DFT results

compound  symmetry  case  method  result  observed
In2GaSb3  I-4m2  -  PBE  V/N 34.3 Å³ per atom  -
LaCuOSe  P4/nmm  (1 0 0) slab, 8.0 Å film  PW91  theoretical energy band gap 1.42 eV  bulk LaCuOSe (P4/nmm): band gap 2.8 eV (powder, diffuse reflectance absorption edge)